First-principles data

Q: What does an estimate of Ce³⁺'s light (PBEsol ΔSCF and a learned potential's force constants) give for La2MgHfO6 [R-3]?
A: The estimated Stokes shift for trivalent cerium is 0.31 eV and the estimated FWHM of each of the two Ce³⁺ emission bands at 300 K is 229 meV.

Q: What does r²SCAN give for As1 Au1 Pt1 S2 [Cmc2_1]?
A: The atomic volume is 20.0 A^3/atom.